DFT results

DFT-PBEsol run on Hg3Mg2O5 in I4/mmm (remark: without LO-TO splitting) finished: highest Γ-point phonon frequency = 456 cm^-1
CHGNet 0.3.0 (machine-learned potential) run on In2La4CaSrN2 in I4/mmm (remark: without LO-TO splitting) finished: highest Γ-point phonon frequency = 246 cm^-1
DFT-PBEsol run on In5P2As2Sb in Imm2 (remark: without LO-TO splitting) finished: highest Γ-point phonon frequency = 311 cm^-1
PET-MAD-S 1.6 (machine-learned potential) run on VNa2KO4 in I-42m, at 5 GPa (remark: without LO-TO splitting) finished: highest Γ-point phonon frequency = 846 cm^-1
DFT-PBEsol run on LuAcSe3 in Cmcm (remark: without LO-TO splitting) finished: highest Γ-point phonon frequency = 212 cm^-1
PET-MAD-S 1.6 (machine-learned potential) run on SrZrF6 in Fm-3m (remark: without LO-TO splitting) finished: highest Γ-point phonon frequency = 614 cm^-1
PET-OMAD-S (machine-learned potential) run on Zn3Mg2S4Se in R3m (remark: without LO-TO splitting) finished: highest Γ-point phonon frequency = 385 cm^-1
DFT-r2SCAN run on NiRh3Ca2 in R-3m, -2% uniaxial strain along [1-100] (remark: without LO-TO splitting) finished: highest Γ-point phonon frequency = 263 cm^-1
rVV10 run on WO2 in R3m (remark: without LO-TO splitting) finished: highest Γ-point phonon frequency = 694 cm^-1
optB88-vdW run on AgCN (silver(I) cyanide) in P6mm (remark: without LO-TO splitting) finished: highest Γ-point phonon frequency = 2198 cm^-1; vs lab value: AgCN (R3m): highest zone-centre phonon = 2164 cm⁻¹ (powder, infrared spectroscopy)
DFT (LDA) run on TaTlF6 in Fm-3m (remark: without LO-TO splitting) finished: highest Γ-point phonon frequency = 698 cm^-1
DFT (LDA) run on β-As2Te3 in R-3m, -4.5% uniaxial strain along [0001], other dimensions held (remark: without LO-TO splitting) finished: highest Γ-point phonon frequency = 196 cm^-1; vs lab value: unstrained As2Te3 (R-3m): highest zone-centre phonon = 198.3 cm⁻¹ (powder, 295 K, Raman scattering)
MACE-MPA-0 (machine-learned potential) run on Al2GaW in I4/mmm (remark: without LO-TO splitting) finished: highest Γ-point phonon frequency = 299 cm^-1
DFT-PBEsol run on SnRu3Hf2 in P-3m1 (remark: without LO-TO splitting) finished: highest Γ-point phonon frequency = 226 cm^-1
DFT-r2SCAN run on Hg3SSe2 in I-4m2, on the lattice of Cd3SSe2 (remark: without LO-TO splitting) finished: highest Γ-point phonon frequency = 236 cm^-1
DFT-PBEsol run on NiCaAsN in P4/nmm (remark: without LO-TO splitting) finished: highest Γ-point phonon frequency = 780 cm^-1
DFT-PBEsol run on Ti2SiGe3 in P3m1, on the lattice of Sn2SiGe3 (remark: without LO-TO splitting) finished: highest Γ-point phonon frequency = 321 cm^-1
DFT-HSE06 run on Al4W2Sc in I4/mmm (remark: without LO-TO splitting) finished: highest Γ-point phonon frequency = 444 cm^-1
PET-OMAD-S (machine-learned potential) run on chalcopyrite cadmium silicon diphosphide, +1.5% uniaxial strain along [100], other dimensions held (remark: without LO-TO splitting) finished: highest Γ-point phonon frequency = 462 cm^-1
DFT-PBEsol run on Heusler Rh2CuSn in Fm-3m (remark: without LO-TO splitting) finished: highest Γ-point phonon frequency = 214 cm^-1
DFT-HSE06 run on δ′-NbN in P63/mmc, +1.6% uniaxial strain along [0001] (remark: without LO-TO splitting) finished: highest Γ-point phonon frequency = 677 cm^-1
DFT-PBEsol run on InAlCu4Sc6 in I4/mmm (remark: without LO-TO splitting) finished: highest Γ-point phonon frequency = 273 cm^-1
DFT-HSE06 run on GaHf2N in P6_3/mmc (remark: without LO-TO splitting) finished: highest Γ-point phonon frequency = 544 cm^-1
PET-OMAD-S (machine-learned potential) run on NbTi5C3 in P31m (remark: without LO-TO splitting) finished: highest Γ-point phonon frequency = 672 cm^-1